When Nb3MoRu5Co3 (Pmm2) (+1% uniaxial strain along [001]) is calculated with DFT (LDA), the volume per atom is 13.5 A^3/atom.

We ran PET-MAD-S 1.6 (machine-learned potential) on GeSi5C6 (P3m1) and found that its volume per atom is 10.6 A^3/atom.

We ran DFT-PBEsol on InCu2ScO4 (C2/m, #12) (+3% uniaxial strain along [001]) and found that its volume per atom is 13.4 A^3/atom.

We ran DFT-PBEsol on MnS2 (Pa-3) (spins alternating (111) planes) and found that its volume per atom is 13.4 A^3/atom.

We ran PET-OMat-S (machine-learned potential) on B2 GaRu (Pm-3m, #221) and found that its volume per atom is 13.9 A^3/atom. Experimentally, it has a volume of 13.64 Å³/atom (diffraction).

We ran GFN1-xTB (tight binding) on AlB3N4 (Pmm2) (at 1 GPa) and found that its volume per atom is 10.7 A^3/atom.

When 21R-SiC (+0.75% uniaxial strain along [0001]) is calculated with non-SCC DFTB (tight binding), the volume per atom is 10.6 A^3/atom. In the lab, unstrained SiC (P3m1) shows a volume of 10.34 Å³/atom (diffraction).

We ran DFT-PBE on CaC2-I and found that its volume per atom is 16.2 A^3/atom. In experiments on CaC2 (P-1), the volume is 16.32 Å³/atom (diffraction).